Calculated properties

Q: What does PBE0@PBE give for h-BN?
A: The theoretical energy band gap is 5.5 eV.
In the lab, it shows a band gap of 6.4 eV (hexagonal, approximate).

Task: estimate the RPBE result for Fe$_2$Co$_3$Au$_3$ intermetallic (space group P$\bar{4}$m2, no. 115) (at the lattice parameters of Fe$_2$Co$_3$Cu$_3$).
Answer: theoretical energy band gap 0.0 eV

Task: estimate the DFT-LDA result for iron cobalt boride (FeCoB$_2$) (space group Amm2, no. 38).
Answer: theoretical energy band gap 0.0 eV

Task: estimate the GW (G0W0@PBE) result for bromellite (BeO) (ε$_{biax}$ = +3.6% in the (0001) plane, all other strains zero).
Answer: theoretical energy band gap 9.3 eV
In the lab, unstrained BeO (wurtzite, P63mc) shows a band gap of 10.6 eV.

Q: What does HSE06@PBE give for CO2 (space group P6222)?
A: The theoretical energy band gap is 8.5 eV.

Task: estimate the HSE06@PBE result for gallium aluminum selenide (GaAlSe$_3$) (space group Cm, no. 8).
Answer: theoretical energy band gap 1.4 eV

Task: estimate the DFT (PBE) result for Sr2Cu2SiGe (space group Pmm2) (-1% biaxial strain in the (001) plane).
Answer: theoretical energy band gap 0.0 eV

Q: What does DFT-LDA give for tin bismuth tantalum oxide (Sn$_2$BiTaO$_6$) (space group R$\bar{3}$, no. 148) (at the lattice parameters of Pb$_2$BiTaO$_6$)?
A: The theoretical energy band gap is 2.0 eV.

Q: What does PBE+D3(BJ) give for Au (space group Fm-3m) (at 4 GPa)?
A: The theoretical energy band gap is 0.0 eV.
Measurements on Au (Fm-3m) at ambient pressure find a band gap of 0 eV (a metal, no gap).

Q: What does DFT-LDA give for PbSi$_5$N$_8$ (space group Pm, no. 6)?
A: The theoretical energy band gap is 1.5 eV.

Task: estimate the DFT (PBEsol) result for tin magnesium oxide (SnMgO$_2$) (space group P2$_1$/m, no. 11).
Answer: theoretical energy band gap 1.7 eV

Task: estimate the HSE06@PBE result for lithium aluminum tungsten oxide (LiAlW$_2$O$_8$) (space group P2, no. 3) (ε$_{biax}$ = -2.25% in the (100) plane, all other strains zero).
Answer: theoretical energy band gap 4.9 eV

Q: What does GLLB-SC give for Ge3SSeTe (space group P3m1) (-2.25% biaxial strain in (11-20), no Poisson relaxation) (remark: doubtful: the k-points may have missed a band edge, or a crossing of bands)?
A: The theoretical energy band gap is 0.6 eV.

Q: What does GW (G0W0@PBE) give for magnesium lead nitride (MgPbN$_2$) (space group R$\bar{3}$m, no. 166)?
A: The theoretical energy band gap is 0.6 eV.

Task: estimate the PBEsol0 result for lithium gallium tungsten oxide (LiGaW$_2$O$_8$) (space group P2/c, no. 13).
Answer: theoretical energy band gap 5.4 eV

Q: What does DFT (PBE) give for NaLiTaNbO$_6$ (space group R3, no. 146)?
A: The theoretical energy band gap is 3.2 eV.